Calculated properties

Task: estimate the PET-MAD-S 1.6+D3(BJ) (machine-learned potential) result for AsBiGa₄PSb (No. 6) (remark: without LO-TO splitting).
Answer: highest optical phonon frequency at Γ 316 cm-1

Q: What does r2SCAN meta-GGA give for the niobium iron arsenide NbFeAs (No. 189) (remark: not the ground state; doubtful: it relaxed to a cell whose proportions differ from the given one's by over 8%)?
A: The mean density of states in a window of roughly ±0.2 eV centred on EF is 0.427 states/eV per atom, the spin polarization near the Fermi level is 14.86 %, the polycrystalline shear modulus in the Voigt-Reuss-Hill approximation is 78.06 GPa, the Young's modulus (Voigt–Reuss–Hill average) is 205.3 GPa, the elastic stiffness coefficient c11 is 262.3 GPa and the elastic stiffness coefficient c12 is 129.0 GPa.

Q: What does DFT (PBEsol) give for Ag₂MgSiTe₄ (No. 121) (uniaxially strained by -1% along [110])?
A: The effective mass of electrons is 0.09 m₀.

Task: estimate the DFT-LDA result for As2SO2 (P1) (P1 order with 44% unlike pairs) (remark: doubtful: it relaxed to a cell whose proportions differ from the given one's by over 8%).
Answer: V/N 17.6 Å3/atom

Q: What does r2SCAN meta-GGA give for intermetallic Co₇Sn (No. 225) (fixed Pd₇Sn cell)?
A: The net magnetization is 1.59 Bohr magnetons per atom.

Q: What does TASK give for CaLa2PbO6 (R-3)?
A: The calculated Eg is 3.71 eV.

Task: estimate the r2SCAN+D3(BJ) result for cyclododecasulfur (sulphur) ((010) plane strained biaxially by +2.4%).
Answer: a 4.740 Å, lattice constant b 9.042 Å, c-axis lattice parameter 14.88 Å, mass density 2.004 g/cm^3, average nearest-neighbor distance 2.050 Å and minimum distance from S to its nearest neighbors 2.049 Å
When S (Pnnm) is measured, a = 4.725, b = 9.104, c = 14.532 Å (diffraction, on the paper's own axes). When unstrained S (cyclododecasulfur (S12), orthorhombic, Pnnm) is measured, the density is 2.02 g/cm³ (single crystal, X-ray).

Q: What does r2SCAN meta-GGA give for Ir3Rh5 (P4/mmm)?
A: The mean density of states in a window of roughly ±0.2 eV centred on EF is 1.074 states/eV per atom.

Q: What does DFT (PBEsol) give for LiAuSe (Cmcm)?
A: The ΔEf is -0.57 eV/atom.

Task: estimate the DFT (PBEsol) result for the iron rhodium sulfide FeRh₂S₄ (No. 2) (uniaxially strained by +2% along [001]).
Answer: mean density of states in a window of roughly ±0.4 eV centred on EF 0.527 states/eV per atom, highest spin magnetic moment among all atomic sites 1.108 μB, strain energy 1.913 meV/atom and stress along the uniaxial loading direction (positive for tension) 2.362 GPa

Task: estimate the r2SCAN meta-GGA result for La₄SbSnTe₂ (No. 10).
Answer: Debye temperature from elastic constants 222.5 K

Task: estimate the HISS+SOC result for C₂Sn₂TiZr₃ (No. 156).
Answer: V/N 16.9 Å3/atom

Q: What does DFT (PBEsol) give for hexagonal tungsten mononitride (No. 187) (uniaxially strained by +1.5% along [0001])?
A: The calculated Eg is 0.00 eV.

Task: estimate the DFT (PBEsol) result for Ta2MoPd9 (P4/mmm) (+1.2% biaxial strain in the (001) plane).
Answer: a 3.963 Å, c-axis lattice parameter 11.57 Å, mass density 12.94 g/cm^3, average nearest-neighbor distance 2.726 Å, minimum distance from Pd to its nearest neighbors 2.690 Å and maximum first-shell bond length around palladium 2.803 Å

Task: estimate the r2SCAN meta-GGA result for intermetallic Ba₅ZnCd₅ (No. 38) ((001) plane strained biaxially by +2%).
Answer: a 11.78 Å, lattice constant b 6.409 Å, c-axis lattice parameter 10.56 Å, mass density 5.471 g/cm^3, average nearest-neighbor distance 3.269 Å and minimum distance from Zn to its nearest neighbors 2.835 Å

Task: estimate the WC result for CdZn3SnO6 (R3m) (+2.25% shear strain between [1-100] and [0001]).
Answer: strain energy 0.602 meV/atom and shearing stress (τ) 0.685 GPa